{"compound": "NiTeO3·H2O", "space_group": "Ama2", "method": "r2SCAN+U", "volume [Å³ per atom]": 11.9}
{"compound": "RhTe₆Br₃", "space_group": "R3̄c, rhombohedral", "system": "spin-unpolarized", "method": "PBE", "volume [Å³ per atom]": 31.1}
{"compound": "BaThO3", "space_group": "Imma", "experimental value": "BaThO3 (Pm-3m): volume = 17.98 Å³/atom (diffraction)", "method": "r2SCAN", "volume [Å³ per atom]": 18.3}
{"compound": "Dy3HgC", "space_group": "Pm-3m", "method": "PBE", "volume [Å³ per atom]": 23.5}